Computed values

At the r2SCAN level, Al2PAs (Cm) shows a directional harmonic mean hole mass ⟨1/m$_{h}$*⟩⁻¹ of 0.324 m_0.
At the PBE level, rhombohedral LaGaO3 (R-3c) shows a unit-cell parameter a of 5.599 Å, a lattice parameter c of 13.46 Å, a crystal density of 6.996 g/cc, an avg. NN distance r$_{NN}$ of 2.087 Å and a min. internuclear distance of 2.005 Å. In experiments on it, a = 5.543, c = 13.433 Å (diffraction). In experiments on LaGaO3 (perovskite, Pnma), the density is 7.208 g/cm³ (from unit-cell volume).
According to PBEsol, a S-on-As substitution (S$_{As}$) (site 1 of 3) in ordered GaP$_{0.5}$As$_{0.5}$ (Pm, #6) (1 in 6) (remark: doubtful) has an energy of substitution of 0.19 eV.
At the PBEsol level, the neutral Sn vacancy (V$_{Sn}$) (site 1 of 3) in ordered Sn$_{1.5}$Ge$_{1.5}$N$_{4}$ (Pm, #6) (28-atom cell, from the pure elements) shows a defect formation enthalpy ΔH$_{f}$ of 8.33 eV.
At the r2SCAN level, a C-on-N substitution (C$_{N}$) in ordered Hf$_{0.5}$Zr$_{0.5}$N (P$\bar{6}$m2, #187) (12.5% C) shows a near-Fermi-level density of states (DOS, window half-width ≈ 0.4 eV) of 0.228 states/eV per atom.
According to PBEsol, the CuPt-ordered Ga$_{0.5}$Al$_{0.5}$As (11$\bar{2}$0) surface (R3m, #160) (8.0 Å film) has an E$_{surf}$ of 0.75 J m⁻².
According to HSE06, neutral Se on the Zn site (Se$_{Zn}$) in Li2 O1 Se1 Zn1 (P4/mmm, #123) (40-atom cell) (remark: doubtful: the step to a band edge, which was taken from another method's bands, may not hold here) has a calculated widest band gap in the vicinity of the Fermi level of 0.662 eV and a calculated HOMO-LUMO gap of 0.662 eV.
At the PBE+D3(BJ) level, a sheet of Janus PtSSe (P3m1) (1 layer) (remark: doubtful) shows an electron affinity (EA) of 4.79 eV.
At the PBE level, the As4 Na4 Pd1 Pt1 (100) surface (C2/m, #12) (13.6 Å film) shows a near-Fermi-level density of states (DOS, window half-width ≈ 0.2 eV) of 0.150 states/eV per atom.
According to WC, the In1 N1 (110) surface (F$\bar{4}$3m, #216) (3.6 Å film) has an electron affinity (EA) of 4.37 eV. Experimentally, In1 N1 (P63mc) has an electron affinity of 5.8 eV (approximate).
At the PBEsol level, the O3 Sc2 (0001) surface (P$\bar{3}$m1, #164) (11.1 Å film) shows an avg. NN distance r$_{NN}$ of 2.105 Å, a slab thickness between the outermost nuclei of 9.617 Å and a min. internuclear distance of 2.026 Å.
At the LDA level, the ordered Sn$_{0.25}$Ge$_{0.75}$ (11$\bar{2}$0) surface (R3m, #160) (6.3 Å film, hydrogen-capped) shows a calculated lowest direct bandgap of 1.384 eV.